First-principles data

[vdW-DF3-opt2] tetragonal Zn3BeSe4 [I-42m]: theoretical band gap = 1.71 eV
[HSE03] orthorhombic InAuNiPd [Pmmm], biaxial ε∥ = -1%, (001) plane: theoretical band gap = 0.00 eV
[HSE06 hybrid DFT] BaSr3Au4Sb4 [C2/m]: theoretical band gap = 0.00 eV
[GFN1-xTB (tight binding)] r-boron nitride [R3m], +2% [11-20] uniaxial strain, lateral dimensions fixed: theoretical band gap = 3.95 eV [experiment: unstrained BN (3-layer polytype, R3m): optical gap = 5.95 eV (8 K, micro-photoluminescence)]
[DFT-LDA] tetragonal Sn2Pb3SeTe4 [I4mm], +2.4% [100] uniaxial strain: theoretical band gap = 0.00 eV
[r2SCAN meta-GGA] tetragonal yttrium oxide fluoride (YOF) [P4/nmm]: theoretical band gap = 3.26 eV [experiment: YOF (R-3m): band gap = 7.2 eV (powder)]
[HSE12+SOC] cubic Na3TeF [Pm-3m], biaxial ε∥ = -2.4%, (001) plane: theoretical band gap = 3.52 eV
[HLE17] trigonal CdPb5S5Se [P3m1], -1% [0001] uniaxial strain: theoretical band gap = 1.32 eV
[DFT-LDA] tetragonal InPdCa2 [P4/mmm]: theoretical band gap = 0.00 eV
[TPSS] cubic K2RbP [Fm-3m]: theoretical band gap = 1.09 eV
[HSE06 hybrid DFT] InAl4N2P3 [R3m], +3% biaxial strain in the (10-10) plane: theoretical band gap = 0.15 eV
[HSE06 hybrid DFT] NiCuTe [F-43m], -3% biaxial strain in the (001) plane, other dimensions held: theoretical band gap = 0.00 eV
[PBEsol+SOC] tetragonal SbAsO4 [I41md], with the lattice vectors of RuAsO4: theoretical band gap = 0.35 eV
[HSE06 hybrid DFT] monoclinic NiGe3Se2Te2 [Cm]: theoretical band gap = 0.00 eV
[HSE06 hybrid DFT] LuScTa2O8 [C2], on the lattice of YLuTa2O8: theoretical band gap = 5.47 eV
[r2SCAN+rVV10] PdNi3Si4 [Amm2], +2% biaxial strain in the (100) plane, other dimensions held: theoretical band gap = 0.00 eV
[HSE06 hybrid DFT] rhombohedral Al4InAsSb4 [R3m], with the lattice vectors of InGa4AsSb4: theoretical band gap = 0.57 eV
[BEEF-vdW] trigonal GaBNAs [P3m1]: theoretical band gap = 0.00 eV
[r2SCAN meta-GGA] orthorhombic PbSrO2 [Pmmn], with the lattice vectors of SrSnO2: theoretical band gap = 1.44 eV
[B1WC] trigonal Mg2Na2Si2O7 [P-31m]: theoretical band gap = 5.69 eV
[r2SCAN meta-GGA] rhombohedral AuCa2As [R3m], with the lattice vectors of Ba2AuAs: theoretical band gap = 1.33 eV
[HISS] orthorhombic AlGa3BAs5 [Imm2]: theoretical band gap = 1.57 eV
[TASK] PF5 [P63/mmc]: theoretical band gap = 10.73 eV
[HSE06 hybrid DFT] cubic NbV [Fd-3m]: theoretical band gap = 0.00 eV
[HSE06 hybrid DFT] Pb4Zn2S3Se3 [C2/m], on the lattice of Pb4Sn2S3Se3: theoretical band gap = 1.24 eV
[mBJ] rhombohedral SnPbS2 [R-3m]: theoretical band gap = 0.52 eV [experiment: SnPbS2 (Pnma): optical gap = 1.05 eV]
[LAK] trigonal YLa3O6 [P3m1]: theoretical band gap = 4.43 eV
[DFT (PBEsol)] tetragonal AlCd2AgTe4 [I-42m], biaxial ε∥ = -1.5%, (001) plane: theoretical band gap = 0.91 eV
[DFT (PBEsol)] wurtzite-derived Zn2PN3: theoretical band gap = 2.67 eV [experiment: band gap = 3.8 eV (powder, 295 K, diffuse reflectance)]
[r2SCAN meta-GGA] triclinic Sn2CdMgP2As2 [P1], -1.5% [100] uniaxial strain: theoretical band gap = 0.92 eV
[HSE06 hybrid DFT] orthorhombic GaCuSeTe [I212121]: theoretical band gap = 1.22 eV [experiment: GaCuSeTe (I-42d): band gap = 1.4 eV (film, optical transmittance and reflectance)]
[r2SCAN meta-GGA] MnRu3Ga2 [P-3m1], on the lattice of MnNi3Ga2: theoretical band gap = 0.00 eV